Calculated properties

Compound & Symmetry & System & Functional & Remark & Result & experiment \\
\hline
AlB2-type HfB$_{2}$ & P6/mmm & at 4 GPa & PET-OMAD-S (machine-learned potential) & - & frequency of the lowest Γ-point optical mode (negative values denote imaginary frequencies) 426.8 cm^-1 & - \\
V6CN5 & P2/m & +2% biaxial strain in the (001) plane, other dimensions held & GFN1-xTB (tight binding) & - & strain energy 10.12 meV per atom; mean biaxial stress (tension positive) 7.407 GPa & - \\
TaYO$_{4}$ & P$\bar{4}$m2 & - & PBE0@PBE & - & calculated minimum direct band gap 5.438 eV & TaYO4 (C2/c): band gap = 5.0 eV (transmittance) \\
Ti$_{2}$SeS & Imm2 & ε$_{biax}$ = +1.5% in the (100) plane & GFN1-xTB (tight binding) & - & density of states within about 0.2 eV of the Fermi energy 2.774 states/eV per atom; average band velocity magnitude at E$_{F}$ 0.521 10⁵ m/s; strain energy 4.179 meV per atom; mean biaxial stress (tension positive) 2.327 GPa & - \\
SnSiO4 & P63 & - & PBEsol & doubtful & calculated minimum direct band gap 3.114 eV & - \\
matlockite (PbFCl) & P4/nmm & at 6 GPa & revPBE & - & calculated bandgap 3.5 eV & PbFCl (P4/nmm) at ambient pressure: band gap = 5.2 eV (single crystal, reflection spectroscopy) \\
ScInO$_{3}$ & R3c & - & PBE & without LO-TO splitting & highest phonon wavenumber at q = 0 (without LO–TO splitting) 606 cm^-1 & - \\
BiSbSeTe$_{2}$ & - & freestanding sheet, under an in-plane biaxial strain of +1% & RPBE & doubtful & ionization potential 5.2 eV & - \\
GaInAsSb & Pmm2 & - & PBE+D4 & - & enthalpy of formation -0.1 eV/atom & - \\
rhombohedral Bi$_{2}$FeAlO$_{6}$ & R3 & uniaxially strained by +3% along [0001], zero transverse strain & SCAN & - & maximum site-projected spin moment 4.058 Bohr magnetons & - \\
Pb$_{3}$S$_{2}$Se & P$\bar{3}$m1 & - & PBEsol0 & - & calculated minimum direct band gap 1.260 eV & - \\
VO & R$\bar{3}$m & [0001] axis strained by +1%, remaining dimensions unchanged & PBE & - & maximum site-projected spin moment 1.909 Bohr magnetons; strain energy 0.521 meV per atom; uniaxial normal stress (compression negative) 2.213 GPa & - \\
TiWCo6 & P4/mmm & +2.25% biaxial strain in the (001) plane & PBE & doubtful & strain energy 13.00 meV per atom & - \\
TiSn2S6 & P-3m1 & - & PET-MAD-S 1.6 (machine-learned potential) & doubtful: it includes the strain energy of another functional's geometry & enthalpy of formation -0.8 eV/atom & - \\
KSbO2S & P4mm & +6.75% shear strain between [001] and [110] & PBE & - & strain energy 6.759 meV per atom; tangential stress 1.624 GPa & - \\
Ge$_{3}$Si$_{5}$C$_{4}$ & Pm & - & LDA & - & cell volume per atom 13 Å^3/atom & - \\
ZrHfSn$_{2}$O$_{6}$ & R3m & at 6 GPa & PBE & - & conduction-band effective mass 0.38 m0 & - \\
CoAgO$_{2}$ & R$\bar{3}$m & using the NaCoO$_{2}$ cell parameters & revPBE & - & isotropic shear modulus μ (Hill approximation) 39.93 GPa; VRH Young's modulus 113.6 GPa; single-crystal elastic constant C11 336.5 GPa; single-crystal elastic constant C12 168.3 GPa; single-crystal elastic constant C13 220.3 GPa; single-crystal elastic constant C33 293.3 GPa & - \\
SnSiGe$_{2}$ & P3m1 & [11$\bar{2}$0] axis strained by +2.4%, remaining dimensions unchanged & PET-MAD-S 1.6+D3(BJ) (machine-learned potential) & - & frequency of the lowest Γ-point optical mode (negative values denote imaginary frequencies) 42.40 cm^-1 & - \\
WSnO$_{5}$ & Pmn2$_{1}$ & - & PBE & - & enthalpy of formation -1.8 eV/atom & - \\
Sc2InAlN4 & C2/m & - & PBE & - & cell volume per atom 11 Å^3/atom & - \\
AlPtMo$_{3}$Nb$_{3}$ & R3 & uniaxial strain ε = -1% along [0001] & RPBE+SOC & - & density of states within about 0.2 eV of the Fermi energy 1.160 states/eV per atom & - \\
In4TeSeS2 & Pm & - & PBEsol & - & unit-cell parameter a 4.580 angstrom; b-axis length 4.114 angstrom; length of lattice vector c 10.99 angstrom; density 5.851 g/cm³; avg. NN distance r$_{NN}$ 2.603 angstrom; conventional unit cell angle β 90.50 deg & - \\
Mg2SiGeN4 & Pc & +1.5% biaxial strain in the (010) plane & PBE+D3 & - & cell volume per atom 12 Å^3/atom & - \\
Ti2TaNbRu4 & P4/mmm & +2% uniaxial strain along [110], other dimensions held & r2SCAN & - & strain energy 5.709 meV per atom; uniaxial normal stress (compression negative) 6.097 GPa & - \\
Bi$_{8}$AuPd & C222 & ε$_{biax}$ = -3% in the (100) plane & PET-OMat-S (machine-learned potential) & - & cell volume per atom 29 Å^3/atom & - \\
Cu$_{2}$HfSrSb$_{4}$ & P4mm & at 2 GPa & PBE & - & density of states within about 0.2 eV of the Fermi energy 0.366 states/eV per atom & - \\
Zn2STe & P-4m2 & - & LDA & - & calculated bandgap 0.8 eV & ZnS0.5Te0.5 (alloy): band gap = 2.36 eV \\
Ta$_{5}$As$_{4}$ & I4/m & using the Mo$_{5}$As$_{4}$ cell parameters & LDA & - & density of states within about 0.2 eV of the Fermi energy 0.302 states/eV per atom & - \\
AlY$_{2}$ScO$_{6}$ & Cm & - & PBE & - & enthalpy of formation -3.3 eV/atom & - \\
Lu2YAlO6 & I4/m & - & PBEsol & doubtful & harmonic mean of the directional hole effective masses 1.245 m0 & - \\
VSnSe3S & - & sheet, +1.6% biaxial strain in its plane & PBE & - & maximum site-projected spin moment 1.128 Bohr magnetons & - \\